## CrMo3C2N2 (space group P-6m2)
MACE-MPA-0 (machine-learned potential) results
K_0: 386 GPa

## NaCuSe (sodium copper selenide) (space group P63/mmc)
vdW-DF3-opt2 results
K_0: 43 GPa

## CaPt3Si2 (calcium platinum silicide) (space group P6/mmm)
r²SCAN results
K_0: 164 GPa

## B1 yttrium monoselenide
LDA results
K_0: 94 GPa
experiment: bulk modulus 82 GPa (powder, high-pressure energy-dispersive XRD)

## CsHF2 (space group P63/mmc)
Hartree-Fock results
K_0: 14 GPa

## In2PAs (space group P4/mmm)
PET-MAD-S 1.6 (machine-learned potential) results
K_0: 70 GPa

## intermetallic PtCuAl2 (space group Imm2)
MACE-MPA-0 (machine-learned potential) results
K_0: 141 GPa

## ordered ZnSn0.5Si0.5O3 (space group R3)
rigid-ion Morse (force field) results
K_0: 218 GPa

## In2SnF6 (indium tin fluoride) (space group Fm-3m)
PBEsol results
K_0: 20 GPa

## Sr3MgO4 (strontium magnesium oxide) (space group Pm-3m)
r²SCAN results
K_0: 103 GPa

## intermetallic CsSrBi (space group P4/nmm), external pressure of 3 GPa
SG4 results
K_0: 26 GPa

## Tl2TiFCl4 (space group P4/mmm)
SevenNet-l3i5 (machine-learned potential) results
K_0: 18 GPa

## Ba2GeTe3 (space group P-3m1)
LDA results
K_0: 44 GPa

## RbKGe2H6 (space group Pm)
r²SCAN results
K_0: 12 GPa

## intermetallic Mo6SnPb (space group P4/mmm)
HSE06 results
K_0: 228 GPa

## intermetallic BaMn2Al2 (space group I4/mmm)
r²SCAN results
K_0: 44 GPa